rhombohedral Bi2Se3 (R-3m), sheet, 3 layers by LDA → calculated band gap 0.38 eV; vs observed: Bi2Se3 (tetradymite-type, 6 quintuple layers, R-3m): optical gap 0.5 eV (few layers, film, 6 layers, optical absorption)
Ga<sub>3</sub>AlN<sub>4</sub> (Cm) by GGA-PBEsol → volume 11.1 Å³/atom
SiO<sub>2</sub> (Pna2<sub>1</sub>), (010) facet, film thickness 10.7 Å by MACE-MPA-0 (machine-learned potential) → surface energy 1.88 J/m2; vs observed: SiO2 (phase not stated): mean surface energy 0.2577 J/m² (powder, filler surface in air, sum of dispersion and polar components, gravimetric wetting measurement)
RhCo (R-3m) by GGA-PBEsol → net magnetic moment 1.14 μB/atom
InS (R3m), isolated sheet, layer count 1 by PBE+D3(BJ) → formation energy -0.53 eV/atom
SnF<sub>2</sub> (P4<sub>1</sub>2<sub>1</sub>2), (001) facet, film thickness 15.0 Å by GGA-PBE → ionization energy 5.80 eV
Se<sub>2</sub>S<sub>7</sub> (P1) by rev-vdW-DF2 (remark: doubtful) → hole mass (harmonic mean over directions) 0.583 m_e
SnGeTe<sub>2</sub> (P4/mmm) by LDA (remark: doubtful: it includes the strain energy of another functional's geometry) → formation energy -0.17 eV/atom
CuV<sub>2</sub>O<sub>6</sub> (P-1), neutral v<sub>O</sub> defect (site 3 of 3), 36-atom host supercell by GGA-PBEsol (remark: doubtful) → net spin moment of the cell 2 μB
Al<sub>5</sub>As<sub>4</sub>Sb (R3m), (11-20) facet, film thickness 8.2 Å by revPBE+D3(BJ) → electron affinity 4.21 eV
cubic CsCdBr<sub>3</sub> by r²SCAN → bulk modulus 30 GPa
HfTiO<sub>4</sub> (I4<sub>1</sub>md), (110) facet, film thickness 4.7 Å by GGA-PBEsol → calculated band gap 3.84 eV; vs observed: HfTiO4 (orthorhombic, Pbcn): optical gap 3.42 eV (nanostructure, nanocrystalline sputtered film, allowed indirect transition, optical transmission)